Computed values

formula	symmetry	system	functional	net spin moment [μB per atom]	lab value
Fe6CoNi	Amm2	ε_biax = +1% in the (001) plane	revPBE	2.2	-
Sr2ScRuO6	R-3	-	AM05	0.3	-
stannite copper manganese tin sulfide	-	-	PBEsol	0.6	saturation moment per atom 0.5875 μB (in a saturating field, 1.4 K, vibrating-sample magnetometry)
beta-manganese dioxide	P4_2/mnm	ε_biax = -1% in the (001) plane	r2SCAN	0.0	-
CoPdSi2	Pmm2	on the lattice of CoNiSi2	PBE	0.1	-
Ni2Cu2N	P4/mmm	+1.6% uniaxial strain along [110]	HSE06	0.2	-
tolbachite (CuCl2)	C2/m	+3% shear strain between [100] and [010]	rev-vdW-DF2	0.0	-
Bi2RuFeO6	R3	-	LDA	0.4	-
La2Mn3Ir3Ge4	P2/m	ε_biax = +0.75% in the (001) plane	PBE	0.6	-
NiBr2 (nickel(II) bromide)	P-3m1	at 3 GPa	HSE06	0.7	-
CdMn3Te4	P-3m1	at 1.5 GPa	optB86b-vdW	0.6	-
BiFeO3	P4mm	+1.6% biaxial strain in the (001) plane	LDA+U	0.0	BiFeO3 (perovskite): saturation moment per atom 0.01 μB (in a saturating field, 5 K, weak ferromagnetism of canted antiferromagnet, epitaxial film, SQUID magnetometry)